Simulation summary

Calculations on SnGePb<sub>14</sub> in #111 with r2SCAN+rVV10+SOC (remark: doubtful: it includes the strain energy of another functional's geometry) yield an E<sub>form</sub> of 0.20 eV atom⁻¹. Calculations on Zn<sub>2</sub>STe in #160 (-0.8% biaxial strain in the (0001) plane) with PBEsol yield a unit-cell edge length a of 4.014 Å, a cell length c of 19.96 Å, a calculated density of 5.195 g cm⁻³, an average nearest-neighbor distance ⟨d<sub>NN</sub>⟩ of 2.393 Å, a shortest center-to-vertex distance in the Zn coordination polyhedron of 2.307 Å and a longest Zn–neighbour distance in the first coordination sphere of 2.622 Å. With PBEsol, we obtain for Sn<sub>2</sub>HfZrO<sub>6</sub> in #225 (on the lattice of Sn2HfTiO6) an average nearest-neighbor distance ⟨d<sub>NN</sub>⟩ of 2.158 Å and a Zr-site bond length averaged over the 6 nearest neighbours of 2.005 Å. With GW (G0W0 from PBE), we obtain for rock-salt SrSe (+3% biaxial strain in the (001) plane) a calculated energy gap of 3.54 eV. Experiment gives unstrained SrSe (NaCl type, Fm-3m) an optical gap of 3.73 eV (300 K, absorption edge). With PBE, we obtain for Cd<sub>5</sub>SSe<sub>4</sub> in #160 (+2% biaxial strain in the (001) plane) a calculated energy gap of 0.57 eV. Calculations on TaW2Mo3C6 in P3m1 (-0.75% biaxial strain in the (0001) plane) with PBE yield a calculated energy gap of 0.00 eV. With PBE, we obtain for NbWGeSi<sub>3</sub> in #38 (+3.6% biaxial strain in the (100) plane) an atomic volume of 15.6 Å³ per atom. Calculations on K<sub>4</sub>FeNi<sub>3</sub>F<sub>12</sub> in #65 with PBE+U yield a net spin moment of 0.10 μ_B/atom. With LDA, we obtain for a nanosheet of ZrSnS<sub>4</sub> an ionization energy of 6.63 eV. Calculations on 6H-ZnS in #186 (-1.5% biaxial strain in the (0001) plane) with PBE+D3(BJ)+U yield an electron effective mass m* of 0.19 mₑ. Experiment gives unstrained ZnS (F-43m) an electron mass of 0.2 m_e (infrared cyclotron resonance in pulsed fields). Calculations on FeSb<sub>2</sub> in #58 with LDA (remark: doubtful) yield an electronic DOS in a window of about ±0.2 eV centered on the Fermi energy of 0.554 states/eV per atom. Calculations on Hf<sub>2</sub>TiMoSi<sub>2</sub> in #11 (+2.4% biaxial strain in the (010) plane) with WC yield an electronic DOS in a window of about ±0.4 eV centered on the Fermi energy of 0.626 states/eV per atom and a maximum local spin moment of 0.000 μB. Calculations on CrB-type VB with PBE yield an electronic DOS in a window of about ±0.2 eV centered on the Fermi energy of 0.302 states/eV per atom and a mean magnitude of the group velocity on the Fermi surface of 3.918 10⁵ m/s. With PBE, we obtain for GaAlNSb in #25 an E<sub>form</sub> of -0.13 eV atom⁻¹. With PBE, we obtain for a sheet of SnPt4Se10 (+2% biaxial strain in its plane) a ΔE vs. the undeformed cell of 8.978 meV atom⁻¹ and an average in-plane stress σ<sub>2D</sub> (+ tensile, − compressive) of 1.682 N/m. Calculations on a nanosheet of Re<sub>2</sub>SSe<sub>3</sub> with PBE (remark: doubtful) yield a work function Φ of 3.96 eV.